Simulation summary

With PET-OMat-S (machine-learned potential), we obtain for L10 NiPd a volume of 13.2 Å³/atom.

Calculations on NbV2Si6 in C222 with PBE yield a volume of 13.5 Å³/atom.

With PBEsol, we obtain for ordered SrZr0.5Ti0.5O3 in I4/m a volume of 12.7 Å³/atom.

Calculations on InAlAsN in P3m1 with PBEsol yield a volume of 18.1 Å³/atom.

With optB88-vdW, we obtain for TiTaO4 in Cmmm a volume of 11.3 Å³/atom.

With SevenNet-l3i5+D3(BJ) (machine-learned potential), we obtain for InGaO3 in R3c a volume of 11.3 Å³/atom. As measured, InGaO3 (P63/mmc) has a volume of 11.42 Å³/atom (diffraction).

Calculations on Nb3MoO6 in R3 with PBEsol yield a volume of 11.1 Å³/atom.

With MACE-MPA-0 (machine-learned potential), we obtain for LuAgSe2 in P212121 a volume of 24.3 Å³/atom.

With PET-MAD-S 1.6 (machine-learned potential), we obtain for Ti3MoSi2C6 in C2 a volume of 12.1 Å³/atom.

Calculations on YH2F in P6/mmm with PBEsol yield a volume of 13.6 Å³/atom.

Calculations on TiGa3 in Pm-3m with PET-OMat-S (machine-learned potential) yield a volume of 16.0 Å³/atom. When TiGa3 (I4/mmm) is measured, the volume is 15.67 Å³/atom (diffraction).

Calculations on V2InB2 in Cmmm with PBE yield a volume of 11.7 Å³/atom.

Calculations on PbGeCTe in P3m1 with rev-vdW-DF2 yield a volume of 21.7 Å³/atom.

Calculations on lautite (CuAsS) in Pnma with RPBE yield a volume of 21.3 Å³/atom. When it is measured, the volume is 19.37 Å³/atom (diffraction).

Calculations on Sb2SeTe2 in R3m with LDA yield a volume of 29.2 Å³/atom. When Sb2SeTe2 (R-3m) is measured, the volume is 30.32 Å³/atom (302 K, diffraction).

With PET-OMat-S+D3(BJ) (machine-learned potential), we obtain for gallium selenide (GaSe) in P-6m2 a volume of 24.5 Å³/atom. In the lab, GaSe (P-6m2) shows a volume of 24.14 Å³/atom (diffraction).